Calculated properties

Q: What does r2SCAN give for MoPd8 in I4/mmm (+0.75% (001) biaxial strain)?
A: The cell volume per atom is 14.9 A^3/atom.

Task: estimate the PET-MAD-S 1.6 (machine-learned potential) result for Cd5ZnSe3Te3 in P3m1.
Answer: cell volume per atom 30.9 A^3/atom

Task: estimate the PBEsol result for W3Mo4 in Fmm2 (+1.6% [001] uniaxial strain).
Answer: cell volume per atom 15.6 A^3/atom

Task: estimate the BEEF-vdW result for 1T'-tantalum ditelluride (pressurized to 1.5 GPa).
Answer: cell volume per atom 26.8 A^3/atom
As measured, TaTe2 (C2/m) at ambient pressure has a volume of 26.32 Å³/atom (diffraction).